Compound  Symmetry  Case  measured  Theory  Remark  Calculated band gap [eV]
Au3 Pt1  R-3m, #166  -  -  DFT-HSE06  -  0.00
Al1 Ge1 Sc1  -  (100) slab, film thickness ~8 Å, plane indexed on the ordered lattice, In replacing the outermost Al atoms  -  DFT-PBEsol  -  0.00
C1 Hf1 N1 Nb1(11-20) surface  P3m1, #156  slab thickness = 6.2 Å  -  DFT-r2SCAN  -  0.00
In4 La5 Sr1(110) surface  P4/mmm, #123  slab thickness = 8.3 Å  -  DFT-HSE06  -  0.00
Ti1 V5 W6(001) surface  Immm, #71  slab thickness = 13.0 Å  -  DFT-HSE06  -  0.00
Au2 Hf2 In1  P42/mnm, #136  -  -  DFT-HSE06  -  0.00
N2 Ta1 Y1(010) surface  Pnma, #62  slab thickness = 4.8 Å  -  HSE12s+SOC  -  0.00
Mg6 N1 Sb2  Fm-3m, #225  -  -  DFT-HSE06  -  0.00
Ba2SrRu3O9  R-3m  -  -  DFT (LDA)  -  0.00
NaCl-type CaSe  -  -  band gap 3.85 eV  r2SCANh  -  3.11
Sc2 Te3  R-3, #148  -  -  optB88-vdW  -  0.33
F1 H4 K5(100) surface  Immm, #71  slab thickness = 7.8 Å  -  MGGAC  doubtful  3.62
orthorhombic perovskite YGaO3  -  -  -  HISS  -  6.89
B1 Ir1  -  (11-20) slab, approximately 14 Å thick  -  DFT-r2SCAN  -  0.00
Hf3ZrS2Se6  Pm  sheet, 2 layers  -  r2SCAN+D3(BJ)  -  0.91
Al1 Cu2 Ir1 Sc4(10-10) surface  R-3m, #166  slab thickness = 5.3 Å  -  DFT-HSE06  -  0.00
Hf2 Se7 Te1 Ti2  Pm, #6  isolated sheet, 2-layer  -  DFT-r2SCAN  -  0.00
Mo2 Ru1 Te4(100) surface  P-1, #2  slab thickness = 13.8 Å  -  HSEsol  -  0.61
Cu3 Si1  P63/mmc, #194  -  -  PBEsol+D3(BJ)-ATM  -  0.00
Nb1 Ni3  -  (001) slab, ca. 14 Å thick, outermost niobium exchanged for tin  -  DFT-HSE06  -  0.00
Al4 Ir1 Ni1 Ru4(110) surface  P4mm, #99  slab thickness = 4.1 Å  -  DFT-HSE06  -  0.00
Ba1 Bi3 Li1 O12 Sr3  R-3m, #166  -  -  optB88-vdW  -  0.57
Ca3 Mg4 Sc1(110) surface  P4/mmm, #123  slab thickness = 13.4 Å  -  DFT-HSE06  -  0.00
Ge1 Ir1 Mg1(10-10) surface  P-62m, #189  slab thickness = 11.4 Å  -  DFT-PBEsol  -  0.00
In1 Ti5  -  (010) slab, ca. 12 Å thick, outermost titanium exchanged for zirconium  -  DFT-PBEsol  -  0.00
Pd2 Pt4 V1  C2/m, #12  -  -  DFT-HSE06  -  0.00
F2 O6 P2 Ti1  P-3m1, #164  isolated sheet, 3-layer  -  HSE06+D3  -  4.14
Al3 Cu2 Rh1 Sc3  P-62m, #189  -  -  DFT-PBEsol  -  0.00
Fe1 Li1 N1  Pmn21, #31  -  -  DFT-HSE06  doubtful  0.68
B4 Co3 Fe2 Ni3  Amm2, #38  -  -  DFT-PBEsol  -  0.00
MgCd4S5  R3m  (11-20) surface, 6.2 Å film  -  DFT-r2SCAN  -  2.40
As1 Ba1 Cu1(110) surface  I41md, #109  slab thickness = 9.4 Å  -  HISS  -  1.26